| Compound | Symmetry | Case | Method | Remark | Result | experiment |
|---|---|---|---|---|---|---|
| double perovskite WCoBa2O6 | - | - | PW91 | - | density of states within about 0.2 eV of the Fermi level 0.473 states/eV per atom; spin polarisation near the Fermi level -99.93 %; largest spin moment on one atom 2.566 μB | ordered moment = 2 μB (cubic double perovskite, rock-salt ordered, powder, for Co, 2 K, neutron diffraction) |
| InB3N4 | P-6m2 | - | LDA | - | density of states within about 0.2 eV of the Fermi level 0.075 states/eV per atom | - |
| ZrTaCN | R3m | - | r2SCAN+rVV10 | - | density of states within about 0.2 eV of the Fermi level 0.289 states/eV per atom; mean Fermi velocity 7.686 10⁵ m/s | - |
| cubic AlRuBi2O6 | Fm-3m | at 2 GPa | PBE | - | density of states within about 0.2 eV of the Fermi level 0.429 states/eV per atom; spin polarisation near the Fermi level -22.64 % | - |
| CoI2 | C2/m | - | rVV10 | doubtful: the cell's symmetry or starting geometry may have kept it from a lower structure | density of states within about 0.2 eV of the Fermi level 1.137 states/eV per atom; spin polarisation near the Fermi level -3.04 %; largest spin moment on one atom 1.426 μB | - |
| tetragonal Au3PtCo2Fe2 | P4mm | - | PBE | - | density of states within about 0.2 eV of the Fermi level 0.589 states/eV per atom; spin polarisation near the Fermi level -50.53 %; largest spin moment on one atom 3.025 μB | - |
| orthorhombic In2B | Pnnm | - | PBEsol | - | density of states within about 0.2 eV of the Fermi level 0.331 states/eV per atom | - |
| hexagonal Ru9Re | P-6m2 | - | rSCAN | - | density of states within about 0.2 eV of the Fermi level 0.760 states/eV per atom | - |
| rock-salt LaS | Fm-3m | at 1 GPa | r2SCAN+D4 | - | density of states within about 0.2 eV of the Fermi level 0.539 states/eV per atom; mean Fermi velocity 7.388 10⁵ m/s | - |
| hexagonal CrLaGe3 | P6_3/mmc | - | LDA | - | density of states within about 0.2 eV of the Fermi level 0.390 states/eV per atom; spin polarisation near the Fermi level -48.91 %; largest spin moment on one atom 1.344 μB | ordered moment = 1.25 μB (hexagonal BaNiO3-type, for Cr) |
| orthorhombic Nb2PbCaO6 | Amm2 | under uniaxial strain of -1.5% in the [100] direction | PBEsol | - | density of states within about 0.2 eV of the Fermi level 0.320 states/eV per atom; energy relative to the unstrained cell 2.840 meV/atom; uniaxial stress, positive in tension -4.942 GPa | - |
| rhombohedral AlAg | R-3m | (0001) in-plane biaxial strain of -1.2% | PBEsol | - | density of states within about 0.2 eV of the Fermi level 0.309 states/eV per atom; mean Fermi velocity 9.752 10⁵ m/s; energy relative to the unstrained cell 2.768 meV/atom; mean in-plane stress, positive in tension -2.301 GPa | - |